YbSi (Cmcm): calculated and measured properties

### Density
| source | value | notes |
|---|---|---|
| expt. | 8.169 g/cm³ | X-ray |
| r²SCAN | 7.294 g/cm³ | calculated |
| GGA-PBE | 7.173 g/cm³ | calculated |

### Formation energy
| source | value | notes |
|---|---|---|
| expt. | -102.2 kJ/mol, or -0.5296 eV/atom | formation enthalpy, 298 K, Knudsen effusion mass spectrometry and weight loss |
| PET-OMat-S (machine-learned potential) | -0.817 eV/atom | calculated |
| GGA-PBEsol | -0.626 eV/atom | calculated |
| r²SCAN | -0.693 eV/atom | calculated |